Calculated properties

With r2SCAN meta-GGA, we obtain for AuGeSb [P213, No. 198] a cell volume per atom of 22.3 A^3/atom. Calculations on TaNbC [P31m, No. 157] with vdW-DF-cx yield a cell volume per atom of 13.8 A^3/atom. Calculations on In3Ga2As4Sb [R3m, No. 160] (biaxial ε∥ = +1%, (0001) plane) with HSE06 hybrid DFT yield a cell volume per atom of 27.9 A^3/atom. With HSEsol+SOC, we obtain for La2PdZnAs2O2 [P-4m2, No. 115] a cell volume per atom of 18.2 A^3/atom. Calculations on BaSiO3 [R-3m] (-3% uniaxial strain along [1-100]) with r²SCAN+D4 yield a cell volume per atom of 11.6 A^3/atom. With r2SCAN meta-GGA, we obtain for MgZnSe2 [Pmc21, No. 26] a cell volume per atom of 24.5 A^3/atom. In experiments on SrTiO3 (Pm-3m), the volume is 11.91 Å³/atom (diffraction). Calculations on cubic SrTiO3 [Pm-3m] with PET-OMAD-S+D3(BJ) (machine-learned potential) yield a cell volume per atom of 11.5 A^3/atom. With PET-OMAD-S (machine-learned potential), we obtain for Y2AgAu [Fm-3m, No. 225] a cell volume per atom of 22.5 A^3/atom. Calculations on V4C3 [C2/m] with DFT (PBEsol) yield a cell volume per atom of 9.7 A^3/atom. With HSE06 hybrid DFT, we obtain for CsRbV2N4 [F-43m, No. 216] (-1% strain applied along the [110] axis) a cell volume per atom of 17.4 A^3/atom. With HSE06 hybrid DFT, we obtain for TaV2SiC4 [P3m1] (+2% biaxial strain in the (10-10) plane) a cell volume per atom of 11.9 A^3/atom. Calculations on NaBiHf2O6 [Imm2, No. 44] (-2% strain applied along the [001] axis) with vdW-DF3-opt1 yield a cell volume per atom of 13.0 A^3/atom. With HSE06 hybrid DFT, we obtain for In2B5N4As3 [Cm, No. 8] a cell volume per atom of 13.3 A^3/atom. With DFT (PBEsol), we obtain for Ta2Nb2Pt [Cm, No. 8] a cell volume per atom of 17.0 A^3/atom. With r2SCAN meta-GGA, we obtain for SnGe4Si [Imm2, No. 44] a cell volume per atom of 24.2 A^3/atom. With rMS-RPBEl, we obtain for HfPtPdCu [I-4m2, No. 119] a cell volume per atom of 15.2 A^3/atom. When unstrained TaCr2 (P63/mmc) is measured, the volume is 14.11 Å³/atom (diffraction). With r2SCAN meta-GGA, we obtain for C15 TaCr2 (biaxial ε∥ = +2.25%, (111) plane) a cell volume per atom of 13.9 A^3/atom. Calculations on Na2BiInS4 [P2/m, No. 10] with HSE12s yield a cell volume per atom of 22.4 A^3/atom. Calculations on In6SbAs5 [Cm, No. 8] with HSE06 hybrid DFT yield a cell volume per atom of 30.0 A^3/atom. With r²SCAN+D3(BJ), we obtain for MgBr2 [R-3m, No. 166] a cell volume per atom of 26.4 A^3/atom. Calculations on CrB-type YSi [Cmcm] with CHGNet 0.3.0 (machine-learned potential) yield a cell volume per atom of 21.7 A^3/atom. Calculations on La2CuZnSi2 [P-6m2] with DFT (PBEsol) yield a cell volume per atom of 21.3 A^3/atom. Calculations on Ti3In [I4/mmm, No. 139] with SOGGA yield a cell volume per atom of 17.3 A^3/atom. Calculations on Ba2BeN2 [I4/mmm, No. 139] (-1.5% strain applied along the [100] axis) with PBEsol+D3(BJ) yield a cell volume per atom of 19.0 A^3/atom.